First-principles data

We ran DFT (r2SCAN) on ordered In0.2Al0.8P0.2Sb0.8 (space group I-4) and found that its computed energy band gap is 1.5 eV.
We ran DFT (PBEsol) on Li3TaSe4 (space group P-43m) and found that its mh* (harmonic average over directions) is 1.573 m0, its G_VRH is 5.47 GPa, its Young's modulus E in the Hill approximation is 13.88 GPa, its single-crystal elastic constant C11 is 27.27 GPa and its single-crystal elastic constant C12 is 1.43 GPa.
When ordered Ta0.25Nb0.75 (space group P2/m) is calculated with DFT (r2SCAN), the mean distance between the niobium site and the 8 closest atoms is 2.860 Å.
When CSi7 (space group Cm) is calculated with GFN1-xTB (tight binding), the average DOS within approximately ±0.2 eV of the Fermi level is 0.043 states/eV per atom.
When Sc2CoIn (space group P4/mmm) (-0.5% biaxial strain in the (100) plane) is calculated with PET-OMat-S (machine-learned potential) (remark: without LO-TO splitting), the top zone-centre optical mode is 263 1/cm.
When MoVN (space group P3m1) is calculated with hybrid DFT (HSE06), the formation enthalpy is -0.5 eV atom⁻¹.
When Sn4PbGeSi2 (space group Cm) is calculated with HISS, the average volume per atom is 29 Å3/atom.
Experiment gives unstrained Cu2SiS3 (Cc) a band gap of 2.56 eV (powder). We ran PBEsol+D3(BJ) on monoclinic Cu2SiS3 ([010], [100] shear strain component = +1.8%) and found that its computed min. direct gap is 1.198 eV.
When Pb2HgSSe2 (space group P3m1) is calculated with DFT (PBEsol) (remark: without LO-TO splitting), the top zone-centre optical mode is 247 1/cm.
We ran DFT (PBEsol) on ordered Mg0.5Cd0.25Zn0.25Te (space group P3m1) and found that its formation enthalpy is -0.6 eV atom⁻¹.
We ran EAM (force field) on Ag9Au (space group P4/mmm) and found that its G_VRH is 30.89 GPa, its Young's modulus E in the Hill approximation is 84.52 GPa, its single-crystal elastic constant C11 is 163.4 GPa, its single-crystal elastic constant C12 is 65.23 GPa, its single-crystal elastic constant C13 is 94.88 GPa and its single-crystal elastic constant C33 is 125.0 GPa.
We ran r²SCAN+D3(BJ) on NaBaHgAs (space group F-43m) and found that its average volume per atom is 29 Å3/atom.